Compound & Symmetry & System & Theory & Remark & Result & experiment \\
\hline
hexagonal NiCuAl6 & P-6m2 & under 12 GPa & MACE-MPA-0 (machine-learned potential) & - & average volume per atom 13.5 Å3/atom & - \\
monoclinic Ti3PtSi4 & Pm & (001)-plane biaxial strain: +1% & GGA-PBE & - & theoretical electronic band gap 0.00 eV & - \\
orthorhombic Hf2ZrNbO8 & Pmm2 & +2% (001) biaxial strain, out-of-plane dimension fixed & revPBE & - & theoretical electronic band gap 0.00 eV & - \\
AlBN2 & P3m1 & -1% uniaxial strain along [11-20] & GGA-PBEsol & - & average volume per atom 8.2 Å3/atom & - \\
monoclinic WAs2 & C2/m & +3% strain applied along the [100] axis & PET-OMat-S (machine-learned potential) & - & average volume per atom 17.6 Å3/atom & - \\
WMo2Al & Ama2 & +1.2% uniaxial strain along [001] & r²SCAN & - & average volume per atom 15.3 Å3/atom & - \\
rhombohedral Sc2GaAlO6 & R3 & - & LDA & doubtful: it includes the strain energy of another functional's geometry & formation enthalpy -3.30 eV/atom & - \\
tetragonal NbNiCo2 & P4/mmm & in the unit cell of NbRhCo2 & LDA & - & average DOS within approximately ±0.2 eV of the Fermi level 0.868 states/eV per atom; ⟨v_F⟩ 2.054 10⁵ m/s; degree of spin polarisation around E_F -42.01 %; largest on-site spin moment 0.333 Bohr magnetons & - \\
monoclinic W2HfSnS8 & C2/m & - & LDA & doubtful: it includes the strain energy of another functional's geometry & formation enthalpy -0.85 eV/atom & - \\
tetragonal CuCsClI & P4/mmm & - & GGA-PBEsol & - & formation enthalpy -0.52 eV/atom & - \\
G-phase Sc6Co16Si7 & - & - & GGA-PBE & - & average volume per atom 12.7 Å3/atom & - \\
Rb2K3Cl5 & C2/m & +2.4% biaxial strain in the (010) plane, other dimensions held & SevenNet-0 (machine-learned potential) & - & ΔE vs. the undeformed cell 3.886 meV per atom; average in-plane stress (σ_xx + σ_yy)/2 (tensile > 0) 0.800 GPa & - \\
B2 AuZn & Pm-3m & - & GGA-PBEsol & - & bulk elastic modulus 147 GPa & bulk modulus = 122 GPa (neutron scattering in a pressure cell) \\
trigonal ordered Hg0.5Cd0.5Se & P3m1 & - & GGA-PBE & - & softest optical mode frequency at q = 0 (negative if unstable) 27.45 cm^-1 & - \\
hexagonal ZrN & P63/mmc & -3% strain applied along the [1-100] axis & SevenNet-l3i5 (machine-learned potential) & without LO-TO splitting & top zone-centre optical mode 745 cm^-1 & - \\
delta-TiH2 & - & under 3 GPa & BLYP & - & average DOS within approximately ±0.2 eV of the Fermi level 0.612 states/eV per atom; ⟨v_F⟩ 1.847 10⁵ m/s & - \\
trigonal In8Te3Se3S2 & P3m1 & - & PBE+D3(BJ) & - & formation enthalpy -0.40 eV/atom & - \\
orthorhombic HfZrSnSiO8 & Pmmm & +6.75% shear deformation between [010] and [100] & SevenNet-0 (machine-learned potential) & - & ΔE vs. the undeformed cell 20.59 meV per atom; σ_shear 8.392 GPa & - \\
orthorhombic ordered Ta1.5Nb1.5Sn & Pmm2 & - & r²SCAN & - & average DOS within approximately ±0.2 eV of the Fermi level 1.059 states/eV per atom & - \\
monoclinic MnSnN2 & C2/m & (010)-plane biaxial strain: +2.4% & r²SCAN & - & magnetization M 0.00 μ_B/atom & - \\
orthorhombic AuSn2Sb2 & Aea2 & (001)-plane biaxial strain: -2% & GGA-PBEsol & doubtful & average DOS within approximately ±0.2 eV of the Fermi level 0.480 states/eV per atom; ΔE vs. the undeformed cell 4.333 meV per atom & - \\
Cs2RbAsBr6 & Fm-3m & +1.5% biaxial strain in the (001) plane & r²SCAN & - & orientationally averaged effective hole mass (harmonic average) 1.256 m_0; ΔE vs. the undeformed cell 1.972 meV per atom; average in-plane stress (σ_xx + σ_yy)/2 (tensile > 0) 0.559 GPa & - \\
Hf2Zr3N5 & I4/mmm & - & LDA & - & formation enthalpy -2.42 eV/atom & - \\
monoclinic H4MgZnO4 & C2/m & -0.75% strain applied along the [010] axis & PET-OMat-S+D3(BJ) (machine-learned potential) & - & average volume per atom 8.0 Å3/atom & - \\
cubic SrRuO3 & - & - & GGA-PBE & - & bulk elastic modulus 164 GPa & SrRuO3 (Pnma): bulk modulus = 171.5 GPa (polycrystal, speeds of sound) \\
orthorhombic Sn2BiNbO6 & Pmm2 & - & GGA-PBEsol & - & conduction-band effective mass 0.66 m_0 & - \\
rhombohedral Li8NbO6 & R-3 & - & PET-OMat-S (machine-learned potential) & - & bulk elastic modulus 99 GPa & - \\
hexagonal BeY2As2Te & P-6m2 & - & SevenNet-l3i5 (machine-learned potential) & - & formation enthalpy -0.86 eV/atom & - \\
tetragonal LaCuOSe & P4/nmm & (001)-plane biaxial strain: -2.4% & MACE-MPA-0+D3(BJ) (machine-learned potential) & - & average volume per atom 17.3 Å3/atom & unstrained LaCuOSe (P4/nmm): volume = 18.19 Å³/atom (diffraction) \\
HfSnS4 & P-3m1 & - & GW (G₀W₀@PBE) & - & theoretical E_g (direct) 2.545 eV & - \\
WSTe & - & 2D form & GGA-PBEsol & doubtful & electron affinity (EA) 3.10 eV & - \\
ordered SnS1.5Se0.5 & - & 2D form & GGA-PBE & doubtful & electron affinity (EA) 5.39 eV & - \\